DFT results

r2SCAN meta-GGA predicts that cristobalite-type BAsO4 in I-4 has an electronic contribution to the dielectric constant from r2SCAN of 2.85.
r2SCAN meta-GGA gives the (110) surface of chalcopyrite CuGaS2 in I-42d a surface formation energy of 0.54 J/m².
TASK gives Rb2Sn2O3 in I2_13 a theoretical difference between the minimum direct gap and the fundamental gap with the TASK functional of 0.03 eV.
strained cells' stresses (r2SCAN+rVV10) predicts that SnSb2Te4 in P6_3mc (temperature: 600, bands: hse06, carriers: holes, doping: 19) has a longitudinal elastic modulus (AMSET input) of 59 GPa.
r2SCAN, for the best-conducting or the mean polarisation gives Zr8N7 in C2/m (remark: above a zero of ε1 at 3.63 eV that is too damped to count) a first plasmon energy Ep (best-conducting or mean polarisation) of 15.15 eV.
r2SCAN+rVV10 gives 3R-MoTe2 a mean atomic volume of 25.8 Å3/atom. In the lab, MoTe2 (P63/mmc) shows a volume of 24.96 Å³/atom (diffraction).
AMSET without the carriers' screening of phonons (r2SCAN's bands fitted to HSE06's, with spin-orbit coupling) gives HgS in C2/c (temperature: 900, bands: hse06, carriers: electrons, doping: 19) a S (AMSET, ne = 10¹⁹ cm⁻³, T = 900 K) of -412 uV/K, a maximum n-type power factor at 900 K (AMSET) of 11.6 μW/(cm K²), a maximum n-type power factor along the best axis at 900 K (AMSET) of 17.6 μW/(cm K²), a best-to-worst-axis S²σ ratio at 900 K from AMSET, at the electron concentration that maximizes the best-axis S²σ of 2.7 and a zT_max (n-type, 900 K, assumed κ_lat) of 0.57.
Boltzmann equation in PET-MAD, on a structure that the potential relaxed and DFT didn't gives Ca2LaLuGe2O9 in P2_1/c (temperature: 300) a κC/(κP + κC) at 300 K (phonon BTE, ML potential) of 30.92 %, a Γ_4ph/Γ_total of heat-carrying modes (300 K, BTE, ML potential) of 9.8 %, a MFP below which phonons contribute 50% of κ_lat at 300 K (ML potential, BTE) of 33.8 nm, a κph(300 K) along a from Boltzmann transport with a machine-learned force field of 2.04 W/m·K, a κL along b at 300 K (BTE, MLIP) of 1.50 W/m·K and a κL,c(300 K) from MLIP + phonon BTE of 1.62 W/m·K.
Boltzmann equation in PET-OMat, on a structure that the potential relaxed and DFT didn't predicts that HoNb3O6 in Cm (temperature: 300) has an average lattice thermal conductivity at 300 K from the Boltzmann transport equation with a machine-learned potential of 22.69 W/m·K, a maximum directional lattice thermal conductivity κ_lat at T = 300 K (BTE with MLIP force constants) of 29.66 W/m·K, a smallest eigenvalue of κ_lat (ML potential, phonon BTE, T = 300 K) of 9.99 W/m·K, an anisotropy factor κ_lat(max)/κ_lat(min) at T = 300 K from the BTE with MLIP force constants of 2.97, an isotopically pure mean κL at 300 K (MLIP, BTE) of 22.72 W/m·K and a mode-averaged relative phonon linewidth ⟨Γ/ω⟩ (MLFF + BTE, 300 K) of 0.53 %.
r2SCAN meta-GGA gives YCoGe in P4/nmm a formation energy of -0.65 eV atom⁻¹.
r2SCAN, for the best-conducting or the mean polarisation predicts that CaLaC4 in I4_1/amd has an interband onset energy (interband ε₂ = 1, best-conducting or average polarisation) of 0.51 eV and a first plasmon energy Ep (best-conducting or mean polarisation) of 1.99 eV.
r2SCAN+rVV10 predicts that ordered Sn0.75Ge0.25Se2 in P-3m1 has a shear modulus of 20 GPa and a tensile modulus of 50 GPa.
r2SCAN meta-GGA gives Li5Zn2Ni3In5O15 in Cm a shear modulus of 57 GPa and a tensile modulus of 149 GPa.
r2SCAN meta-GGA gives NbVB2 in Amm2 a shear modulus of 216 GPa and a tensile modulus of 514 GPa.
r2SCAN+rVV10 predicts that Lu4Bi3Te in Pm-3m has a magnetic moment of 0.00 μ_B/atom.
r2SCAN+rVV10 predicts that ZnGe2B12 in Pnma has a magnetic moment of 0.00 μ_B/atom.
r2SCAN meta-GGA predicts that InBO2 in P4_1 has a mean atomic volume of 15.2 Å3/atom.
r2SCAN meta-GGA gives Sc3As2S in P63/mmc a shear modulus of 61 GPa and a tensile modulus of 151 GPa.
r2SCAN meta-GGA predicts that NaIr2B2 in I4/mmm has a mean atomic volume of 15.6 Å3/atom.
r2SCAN meta-GGA gives K3Au2 in P4_2/mnm a r2SCAN electron-phonon resistivity at 300 K in the lowest-resistivity direction of 19.93 μΩ cm, a ρ_max/ρ_min over crystal directions in r2SCAN of 5.64, a ρph(77 K) from Ziman's formula with r2SCAN of 10.53 μΩ cm, a r2SCAN relative temperature coefficient of the electron-phonon resistivity, d(ln ρ)/dT, at 300 K of 0.337 % per K, a τ_Drude (300 K, r2SCAN) of 21.7 fs and an unscreened plasma frequency ωp from the r²SCAN functional of 2.26 eV.
DFT (PBEsol) gives the (116) surface of MgPdAs in I4/mmm an electron work function of 4.07 eV.
DFT (PBEsol) gives HfAu4 in I4/m a magnetic moment of 0.00 μ_B/atom.
Boltzmann transport at a constant relaxation time (r2SCAN's bands fitted to HSE06's, with spin-orbit coupling) gives CsCu2Br3 in Cmcm (temperature: 600, bands: hse06, doping: 21) a maximum p-type power factor at 600 K (τ = 10 fs) of 10.1 μW/(cm K²), a (S²σ)_max for hole doping along the highest-PF axis (CRTA, τ = 10 fs, T = 600 K) of 18.3 μW/(cm K²) and a p-type PF_best/PF_worst at 600 K and the optimal doping for the best axis of 9.6.
r2SCAN meta-GGA predicts that SrLaFe9Pt3InSb36 in P3 has a formation energy of -0.18 eV atom⁻¹.